DFT results

With M06-SX, we obtain for Zn2SeCl2 (P-3m1, #164) (at the lattice parameters of Zn2SCl2) a computed electronic band gap of 1.60 eV.
Calculations on Al2ScN3 (P-6m2, #187) with WC yield a computed electronic band gap of 2.30 eV.
Calculations on HgGa4Sb4S (R3m) with hybrid DFT (HSE06) yield a computed electronic band gap of 0.44 eV.
Calculations on Mg2ZnY2Mn (I4mm) with hybrid DFT (HSE06) yield a computed electronic band gap of 0.00 eV.
With DD-PBE0, we obtain for 2H-YCuO2 (P63/mmc) a computed electronic band gap of 4.39 eV. Experiment gives YCuO2 (phase not stated) an optical gap of 3.5 eV.
With DD-RSH-CAM, we obtain for strontium peroxide (C2/c, #15) a computed electronic band gap of 7.42 eV.
Calculations on dhcp palladium (P63/mmc, #194) (ε = +1.6% along [11-20], all other strain components zero) with hybrid DFT (HSE06) yield a computed electronic band gap of 0.00 eV. In experiments on unstrained Pd (Fm-3m), the band gap is 0 eV (a metal, no gap).
Calculations on Sc4SSeTe4 (Pm, #6) with r2SCAN+D3(BJ) yield a computed electronic band gap of 0.86 eV.
With DFT-PBEsol, we obtain for LiCa2Mg3Au6 (Cmmm) (remark: doubtful: it relaxed to a cell whose proportions differ from the given one's by over 8%) a computed electronic band gap of 0.00 eV.
Calculations on AlIn5 (C2/m, #12) (at the lattice parameters of In5Sn) with hybrid DFT (HSE06) yield a computed electronic band gap of 0.00 eV.
Calculations on Pb2Cl5F (I4mm) with hybrid DFT (HSE06) yield a computed electronic band gap of 1.96 eV.
Calculations on Mn2EuP2 (P-3m1, #164) with vdW-DF-cx+U yield a computed electronic band gap of 0.00 eV. Measurements on Mn2EuP2 (trigonal CaAl2Si2-type, P-3m1) find a band gap of 0.68 eV (single crystal, 300 K, FTIR transmission).